K₃Cs₅S₂Se₂ (Cm) | r²SCAN | formation energy from the elements -1.2 eV per atom
CdMgCs₂AsP (I2₁2₁2₁) | PET-MAD-S 1.6 (machine-learned potential) | formation energy from the elements -0.7 eV per atom
GaCd₂NaSeS₃ (Cm) | rVV10 (remark: doubtful: it includes the strain energy of another functional's geometry) | formation energy from the elements -0.8 eV per atom
CrSiTe₃ (chromium silicon telluride) (R3̄) | LDA | formation energy from the elements -0.1 eV per atom
Mg3ZnSe3Te (Pm) | PET-OMat-S (machine-learned potential) | formation energy from the elements -1.0 eV per atom
TaLaCa₂O₆ (C2/m) | r²SCAN | formation energy from the elements -3.3 eV per atom
WIr (P4/mmm) | PET-OMat-S (machine-learned potential) | formation energy from the elements -0.3 eV per atom
InTaO₄ (indium tantalate) (C2/m) | r²SCAN | formation energy from the elements -2.6 eV per atom
NbTa₂B₄ (Immm) | SevenNet-l3i5 (machine-learned potential) | formation energy from the elements -0.8 eV per atom
Pt₃Ti₃GeSi₂ (Imm2) | AM05 (remark: doubtful: it includes the strain energy of another functional's geometry) | formation energy from the elements -0.9 eV per atom
Ga₃AsSb₂ (Cmc2₁) | PBEsol | formation energy from the elements -0.2 eV per atom
Ca₂Nb₂O₇ (calcium pyroniobate) (Cmc2₁) | BLYP (remark: doubtful: it includes the strain energy of another functional's geometry) | formation energy from the elements -3.1 eV per atom [measured: Ca2Nb2O7 (P21): formation enthalpy -3346 kJ/mol, or -3.153 eV/atom (298.15 K)]